{"compound": "monoclinic ScOBr", "space_group": "C2/m", "method": "rVV10", "energy of formation [eV per atom]": -3.00}
{"compound": "PtAg2", "space_group": "I4/mmm", "method": "PET-MAD-S 1.6 (machine-learned potential)", "energy of formation [eV per atom]": 0.00}
{"compound": "monoclinic Cu₂CdSnSeS₃", "space_group": "Cm", "method": "PBEsol", "energy of formation [eV per atom]": -0.42}
{"compound": "orthorhombic Li₂AgAuTiS₄", "space_group": "I222", "method": "LDA", "energy of formation [eV per atom]": -0.98}
{"compound": "orthorhombic Cd₃S₂Se", "space_group": "Cmc2₁", "method": "PET-OMAD-S (machine-learned potential)", "energy of formation [eV per atom]": -0.61}
{"compound": "tetragonal Rb₂PoI₆", "space_group": "I4/m", "method": "r2SCAN", "energy of formation [eV per atom]": -1.12}
{"compound": "tetragonal Al₃Zr", "space_group": "P4/mmm", "experiment": "Al3Zr (I4/mmm): formation enthalpy -196 kJ/mol (Knudsen effusion)", "method": "HSE06", "remark": "doubtful: it includes the strain energy of another functional's geometry", "energy of formation [eV per atom]": -0.15}
{"compound": "Nb2Ru2CN3", "space_group": "P2/m", "method": "HSE06", "remark": "doubtful: it includes the strain energy of another functional's geometry", "energy of formation [eV per atom]": -0.20}